Computed values

Formula  Space group  System  Functional  Result  observed
AsTe  Fm-3m, cubic  -  DFT-r2SCAN  atomic volume 25.7 Å3/atom  -
Ca3Cu4Sn4  Immm  -  DFT-r2SCAN  K0 65 GPa  -
Ba2YInSe5  Cmc21, orthorhombic  -  DFT-r2SCAN  atomic volume 30.4 Å3/atom  volume 29.37 Å³/atom (153 K, diffraction)
MgCd2ZnTe4  I-4  (102) surface  r2SCAN+rVV10  surface energy γ 0.41 J/m^2  -